HSEsol run on In3AgK2Se6 (No. 15) finished: lattice constant a = 11.684 Å, lattice parameter b = 11.666 Å, cell parameter along the c axis = 21.176 Å, interaxial angle β = 98.19 deg
AM05 run on SnGa4Ba4Se12 (No. 114) finished: lattice constant a = 13.744 Å, cell parameter along the c axis = 6.459 Å; vs lab value: a = 13.607, c = 6.51 Å (tetragonal)
r²SCAN+rVV10 run on Cu2PbO2 (No. 15) finished: lattice constant a = 8.066 Å, lattice parameter b = 8.228 Å, cell parameter along the c axis = 6.022 Å, interaxial angle β = 132.93 deg; vs lab value: a = 8.223, b = 8.289, c = 6.015 Å (diffraction, on the paper's own axes)
vdW-DF-cx run on CdNa2Ge2S6 (No. 9) finished: lattice constant a = 7.284 Å, lattice parameter b = 12.685 Å, cell parameter along the c axis = 11.559 Å, interaxial angle β = 98.96 deg